Compound & Space group & Case & measured & Method & Remark & Result \\
\hline
BeGa₂SeTe₃ & P1 & - & - & DFT-r2SCAN & - & direction-averaged hole mass m_h (harmonic mean) 0.285 mₑ; largest normal-mode wavenumber at the simulation cell's Brillouin-zone center 457.3 1/cm \\
Au₂LiSi & Fm3̄m & - & - & r²SCAN-L & - & calculated energy band gap 0.00 eV \\
ordered Cd₀.₂₅Hg₀.₇₅S₀.₂₅Te₀.₇₅ & Amm2 & - & - & DFT-PBEsol & - & bulk modulus K 45 GPa \\
PbSiSn₂ & P3m1 & - & - & DFT (LDA) & - & mean atomic volume 31.0 Å³ per atom \\
calcium pyrovanadate & C2/m & - & - & DFT-r2SCAN & - & lowest optical phonon frequency at Γ (imaginary shown as negative) 119.4 1/cm; average electronic part of the relative permittivity 3.487; n_∞ (orientational average) 1.867 \\
ordered Hg₀.₂₅Mg₀.₇₅Te₀.₅Se₀.₅ & Cmm2 & - & - & LAK & doubtful & direction-averaged hole mass m_h (harmonic mean) 0.351 mₑ \\
Al₄BSb₅ & I4̄ & - & - & MACE-MPA-0 (machine-learned potential) & without LO-TO splitting & top zone-centre optical mode 395 1/cm \\
Ge₃La₂Pt & Imm2 & with the lattice vectors of La₂PtSi₃ & - & DFT-r2SCAN & - & nearest-neighbor distance averaged over all atoms 2.663 Å; average nearest-neighbor distance at the 3-coordinate Ge site 2.433 Å \\
cubic LaAlO3 & Pm-3m & - & LaAlO3 (perovskite, R-3c): formation enthalpy = -1801.6 kJ/mol (298 K) & DFT-r2SCAN & - & formation energy per atom -3.62 eV per atom \\
Ir₃Si & I4/mcm & - & - & DFT-r2SCAN & - & near-Fermi-level density of states (DOS, window half-width ≈ 0.2 eV) 0.533 states/eV per atom; G_VRH 108.4 GPa; aggregate Young's modulus Y (VRH) 292.7 GPa; elastic stiffness coefficient c11 485.0 GPa; elastic stiffness coefficient c12 230.4 GPa; elastic stiffness coefficient c13 240.7 GPa \\
ordered Ga₀.₂Al₀.₈As & I4̄m2 & - & - & optB86b-vdW & - & direction-averaged hole mass m_h (harmonic mean) 0.201 mₑ \\
Co₃RhZn₄ & P4/mmm & with the lattice vectors of RhPt₃Zn₄ & - & DFT-r2SCAN & - & total magnetic moment per atom 0.55 μ_B/atom \\
BaTiP2S8 & P-3 & +3% biaxial strain in the (0001) plane & - & DD-RSH-CAM & - & calculated energy band gap 1.79 eV \\
Cl₂F₄GaTl & C2/m & - & - & PET-MAD-S 1.6 (machine-learned potential) & doubtful: the cell and its end members may not have kept one structure & formation energy referenced to the R3̄ phases of TlGaF₆ and TlGaCl₆ 23.81 meV/atom \\
lithium indium ditelluride & R3̄m & - & LiInTe2 (tetragonal, I-42d): density = 4.87 g/cm³ & DFT-r2SCAN & - & D_calc 5.697 g/cm³; nearest-neighbor distance averaged over all atoms 3.004 Å; a 4.236 Å; average nearest-neighbor distance at the 6-coordinate In site 2.990 Å \\
FeInRh₂ & R3̄m & +2% equibiaxial strain in (0001), other strain components zero & - & mBEEF & not the ground state & near-Fermi-level density of states (DOS, window half-width ≈ 0.4 eV) 0.667 states/eV per atom; highest spin magnetic moment among all atomic sites 3.519 Bohr magnetons \\
ordered ZnS₀.₅Se₀.₅ & P4̄m2 & (001) biaxial strain, ε = +1.6% & - & DFT-r2SCAN & - & calculated min. direct gap 2.135 eV \\
Ba2CoAgC & P4/mmm & at 3 GPa & - & DFT-HSE06 & - & calculated energy band gap 0.00 eV \\
AgCaZn₂ & R3m & - & - & DFT-PBEsol & without LO-TO splitting & top zone-centre optical mode 199 1/cm \\
ScNbCo4 & F-43m & +1% biaxial strain in the (110) plane & - & DFT-r2SCAN & - & near-Fermi-level density of states (DOS, window half-width ≈ 0.2 eV) 1.260 states/eV per atom; E(ε) − E(0) 3.007 meV/atom; average in-plane stress (tensile positive) 3.677 GPa \\
ordered Cs₂Si₀.₅Ge₀.₅S₃ & Cm & under 8 GPa & - & DFT-HSE06 & without LO-TO splitting & top zone-centre optical mode 625 1/cm \\
r-boron nitride & - & uniaxial [112̄0] strain of -1.5% & unstrained BN (F-43m): volume = 5.91 Å³/atom (diffraction) & r²SCAN+rVV10 & - & mean atomic volume 8.6 Å³ per atom \\
Mg₃Se₇Zn₄ & R3m & - & - & PET-OMat-S (machine-learned potential) & - & elastic stiffness coefficient c44 16.92 GPa; Poisson's ratio (Voigt–Reuss–Hill average) 0.318; polycrystalline longitudinal sound velocity 4.299 km s⁻¹; transverse acoustic velocity v_T in polycrystalline form 2.222 km s⁻¹; Debye temperature from elastic constants 253.2 K \\
ordered CaAuAs₀.₇₅P₀.₂₅ & Fmm2 & - & - & DFT-HSE06 & - & near-Fermi-level density of states (DOS, window half-width ≈ 0.4 eV) 0.166 states/eV per atom; formation energy referenced to the P6̄m2 phases of CaAuAs and CaAuP -0.084 meV/atom \\